| Compound | Symmetry | System | Theory | Remark | Result | observed |
|---|---|---|---|---|---|---|
| divanadium nitride | P-3m1, No. 164 | - | r²SCAN | - | lowest ω_opt(Γ) (< 0 if imaginary) 214.4 cm-1 | - |
| GaInCu2O4 | C2/m, No. 12 | at 5 GPa | AM05 | doubtful | direction-averaged hole mass m_h (harmonic mean) 2.669 m0 | - |
| SnHfCd4O8 | P2/m, No. 10 | at 5 GPa | r²SCAN | - | lattice parameter a 5.538 Å; length of lattice vector b 3.184 Å; c-axis length 9.917 Å; crystal density 8.309 g/cm3; mean nearest-neighbor separation 2.119 Å; min. Cd–1NN distance 2.236 Å | - |
| Fe9PtPd2 | P4/mmm | - | vdW-DF-C09 | - | net spin moment 2.08 μ_B/atom | - |
| ZnMgO2 | Ima2, No. 46 | +2.25% uniaxial strain along [010] | GGA-PBEsol | - | lattice parameter a 6.474 Å; length of lattice vector b 6.571 Å; c-axis length 8.969 Å; crystal density 4.237 g/cm3; mean nearest-neighbor separation 1.973 Å; min. O–1NN distance 1.965 Å | - |
| AlB5N4P2 | Amm2, No. 38 | - | GFN1-xTB (tight binding) | - | mean atomic volume 12.4 Å3/atom | - |
| Al2RuWTi | I4mm, No. 107 | -1% uniaxial strain along [100] | GGA-PBEsol | - | mean atomic volume 14.6 Å3/atom | - |
| alpha-tungsten disilicide | - | - | GGA-PBEsol | without LO-TO splitting | highest Γ-point phonon frequency 451 cm-1 | WSi2 (I4/mmm): highest zone-centre phonon 450 cm⁻¹ (film, Raman scattering) |